First-principles data

With PBE, we obtain for LaWBO$_{6}$ [P2$_{1}$] a calculated smallest direct band-gap energy E$_{g}$,dir of 4.23 eV.

With r2SCAN, we obtain for BaNpO$_{3}$ [Pnma] a calculated smallest direct band-gap energy E$_{g}$,dir of 1.69 eV.

Calculations on RhSbSe [P2$_{1}$3] with HSE06 yield a calculated smallest direct band-gap energy E$_{g}$,dir of 1.55 eV.

With r2SCAN+U, we obtain for Sr4FeO5 [Pmn21] a calculated smallest direct band-gap energy E$_{g}$,dir of 2.11 eV.

With r2SCANh, we obtain for Li2ZnSnS4 [Pc] a calculated smallest direct band-gap energy E$_{g}$,dir of 3.41 eV, a calculated band gap in the presence of spin-orbit coupling of 3.40 eV, a D$_{calc}$ of 3.17 g/cm³ and an energy above the lowest-energy combination of other phases of -19 meV/atom. In experiments on it, the band gap is 2.87 eV (powder, diffuse reflectance). In experiments on Li2ZnSnS4 (phase not stated), the density is 3.173 g/cm³ (calculated from X-ray cell).

Calculations on Na$_{2}$CoFe$_{2}$O$_{5}$ [P2$_{1}$] with r2SCAN yield a calculated smallest direct band-gap energy E$_{g}$,dir of 1.03 eV.

With HSE06, we obtain for TlClO$_{3}$ [R3m] a calculated smallest direct band-gap energy E$_{g}$,dir of 5.55 eV, a D$_{calc}$ of 4.97 g/cm³ and an energy above the lowest-energy combination of other phases of 202 meV/atom. Measurements on it find a density of 5.5 g/cm³ (trigonal).

Calculations on Ba$_{2}$P$_{2}$S$_{6}$ [R-3m] with HSE06 yield a calculated smallest direct band-gap energy E$_{g}$,dir of 3.11 eV. In experiments on Ba2P2S6 (P21/c), the band gap is 4.3 eV (powder, 295 K, UV-vis diffuse reflectance).

With HSE06, we obtain for CaC$_{2}$ [C2/m] a calculated smallest direct band-gap energy E$_{g}$,dir of 4.26 eV.

Calculations on LuCd$_{2}$NbO$_{6}$ [R3] with HSE06 yield a calculated smallest direct band-gap energy E$_{g}$,dir of 4.71 eV, a D$_{calc}$ of 7.42 g/cm³ and an energy above the lowest-energy combination of other phases of 27 meV/atom.

Calculations on YbIn$_{2}$S$_{4}$ [Cccm] with HSE06 yield a calculated smallest direct band-gap energy E$_{g}$,dir of 1.54 eV.

With HSE06, we obtain for Cu$_{2}$SnS$_{3}$ [C222] a calculated smallest direct band-gap energy E$_{g}$,dir of 0.59 eV.